First-principles data

1. In7P2As5 in R3m, Ge-for-As substitution (site 2 of 5), doped with 6.67% germanium: DFT (r2SCAN) lattice constant a 4.274 Å, lattice constant c 73.53 Å, mean distance from the doped site to its 4 nearest neighbours 2.605 Å, change in volume per atom 0.030 %
2. Sc4Ir7Si6 in Im-3m: DFT (PBE) lattice constant a 8.065 Å
3. MgZnO2 in Cm, Li-for-Mg substitution, biaxial ε∥ = -2% on (10-10), 11.1% Li: DFT (PBE) lattice constant a 5.809 Å, lattice constant b 3.234 Å, lattice constant c 5.103 Å, mean distance from the doped site to its 4 nearest neighbours 2.001 Å, change in volume per atom -0.377 %
4. SnGe5Si2 in Cm, In substituting for Ge (site 2 of 3), 20% In: DFT (PBE) lattice constant a 8.246 Å, lattice constant b 8.406 Å, lattice constant c 7.166 Å, mean distance from the doped site to its 4 nearest neighbours 2.681 Å, change in volume per atom 5.624 %
5. AuAgIn in F-43m: DFT (PBEsol) lattice constant a 6.372 Å
6. α-quartz GeO2 in P3121, N substituting for O, 1 in 18: DFT (PBEsol) lattice constant a 4.970 Å, lattice constant c 5.686 Å, mean distance from the doped site to its 2 nearest neighbours 1.839 Å, change in volume per atom 0.177 %
7. YScAlN3 in C2/m: DFT (PBE) lattice constant a 10.55 Å, lattice constant b 3.219 Å, lattice constant c 9.060 Å
8. Pb3CdSe4 in R-3m, In substituting for Pb (site 1 of 2), 1 in 12: DFT (PBEsol) lattice constant a 4.226 Å, lattice constant c 41.20 Å, mean distance from the doped site to its 6 nearest neighbours 2.937 Å, change in volume per atom -0.860 %
9. In3PAsSb in P3m1, S-for-As substitution (site 2 of 2), doped with 16.7% sulfur: DFT (PBEsol) lattice constant a 4.379 Å, lattice constant c 21.25 Å, mean distance from the doped site to its 4 nearest neighbours 2.679 Å, change in volume per atom 0.284 %
10. Co5PdNi4 in P3m1, Fe-for-Ni substitution (site 2 of 4), doped with 25% iron: DFT (PBEsol) lattice constant a 2.503 Å, lattice constant c 20.23 Å, mean distance from the doped site to its 12 nearest neighbours 2.499 Å, change in volume per atom 0.687 %
11. LaCuOS in Cmme, with +0.5% equibiaxial strain applied parallel to (110): DFT (PBE) lattice constant a 5.628 Å, lattice constant b 5.678 Å, lattice constant c 8.598 Å
12. TiMoS4 in R3m, As-for-S substitution (site 2 of 4), site fraction 1/16: r2SCAN+D3(BJ) lattice constant a 3.251 Å, mean distance from the doped site to its 3 nearest neighbours 2.557 Å, change in volume per atom -0.567 %
13. CsRbFCl in P4mm: DFT (PBE) lattice constant a 4.465 Å, lattice constant c 7.148 Å, density 3.179 g/cm³, mean distance to the nearest neighbour 2.947 Å, shortest distance between two atoms 2.700 Å
14. NbWCN in Pmma, Mo substituting for W, 25% Mo: DFT (r2SCAN) lattice constant a 5.535 Å, lattice constant b 2.964 Å, lattice constant c 5.128 Å, mean distance from the doped site to its 6 nearest neighbours 2.217 Å, change in volume per atom -0.059 %
15. Bi3V3N8 in Pm, Hf-for-vanadium substitution (site 3 of 3), site fraction 1/6: DFT (PBE) lattice constant a 7.897 Å, lattice constant b 3.442 Å, lattice constant c 9.295 Å, mean distance from the doped site to its 4 nearest neighbours 2.047 Å, change in volume per atom 1.124 %
16. InGa2Al3N6 in P3m1, Sn-for-Ga substitution (site 2 of 2), site fraction 1/6: DFT (PBE) lattice constant a 3.246 Å, lattice constant c 16.00 Å, mean distance from the doped site to its 4 nearest neighbours 2.110 Å, change in volume per atom 2.587 %
17. SrPtAs in P6_3/mmc: DFT (PBE) lattice constant a 4.290 Å, lattice constant c 9.106 Å, density 8.182 g/cm³, mean distance to the nearest neighbour 2.773 Å, mean distance from Pt to its 3 nearest neighbours 2.477 Å; vs measured: a = 4.246, c = 8.967 Å (modified Ni2In type)
18. Mn2CoNiP2 in Pmn2_1: DFT (PBEsol) lattice constant a 3.413 Å, lattice constant b 5.774 Å, lattice constant c 6.622 Å, density 7.365 g/cm³, mean distance to the nearest neighbour 2.219 Å, shortest distance between two atoms 2.155 Å
19. LaSi2NbO8 in I-4m2: DFT (PBE) lattice constant a 6.946 Å, lattice constant c 6.031 Å, density 4.748 g/cm³, mean distance to the nearest neighbour 1.756 Å, shortest distance between two atoms 1.642 Å
20. rock-salt TaC in Fm-3m, P substituting for C, 1 in 16: DFT (PBEsol) lattice constant a 4.481 Å, mean distance from the doped site to its 6 nearest neighbours 2.406 Å, change in volume per atom 2.900 %
21. Al2GaNP2 in P3m1: DFT (PBEsol) lattice constant a 3.641 Å, lattice constant c 8.959 Å, density 3.224 g/cm³, mean distance to the nearest neighbour 2.137 Å, shortest distance between two atoms 1.884 Å
22. Ir4Mn3Al in Im-3m, Si-for-Mn substitution, site fraction 1/12: DFT (PBEsol) lattice constant a 5.989 Å, mean distance from the doped site to its 8 nearest neighbours 2.545 Å, change in volume per atom -0.185 %
23. MnSO4 in Cmcm: DFT (PBE) lattice constant a 5.325 Å, lattice constant b 8.177 Å, lattice constant c 6.924 Å; vs measured: a = 5.267, b = 8.046, c = 6.848 Å (diffraction, on the paper's own axes)
24. YScN2 in C2/m: DFT (PBEsol) lattice constant a 10.95 Å, lattice constant b 3.303 Å, lattice constant c 5.739 Å
25. WAlBi in I4mm: DFT (PBE) lattice constant a 3.523 Å, lattice constant c 9.119 Å
26. δ-MoN in P6_3mc, Se-for-N substitution (site 2 of 2), doped with 4.17% selenium: DFT (PBEsol) lattice constant a 5.736 Å, lattice constant c 5.661 Å, mean distance from the doped site to its 6 nearest neighbours 2.367 Å, change in volume per atom 2.806 %
27. TaWTe4 in Cm: PBE+D3(BJ) lattice constant a 13.53 Å, lattice constant b 3.579 Å, lattice constant c 6.185 Å, density 9.825 g/cm³, mean distance to the nearest neighbour 2.730 Å, β of the conventional cell 98.89 °
28. K2ClBr in R-3m: DFT (LDA) lattice constant a 4.402 Å, lattice constant c 21.62 Å
29. CdZn3O4 in Amm2: DFT (PBEsol) lattice constant a 3.296 Å, lattice constant b 7.843 Å, lattice constant c 8.258 Å, density 5.796 g/cm³, mean distance to the nearest neighbour 1.977 Å, mean distance from O to its 4 nearest neighbours 2.028 Å
30. α-WO3 in P4/nmm: DFT (PBEsol) lattice constant a 5.314 Å, lattice constant c 3.938 Å, density 6.925 g/cm³, mean distance from W to its 6 nearest neighbours 1.921 Å; vs measured: a = 5.25, c = 3.915 Å (α (tetragonal), phase stable 720 to 900 C); WO3 (monoclinic, P21/c): density 7.2 g/cm³
31. Hf3ZrO8 in Pmm2: DFT (PBE) lattice constant a 3.598 Å, lattice constant b 7.193 Å, lattice constant c 5.242 Å
32. CrSe2 in P63/mmc, under +1% of biaxial strain in the (0001) plane: rev-vdW-DF2 lattice constant a 3.227 Å, lattice constant c 12.68 Å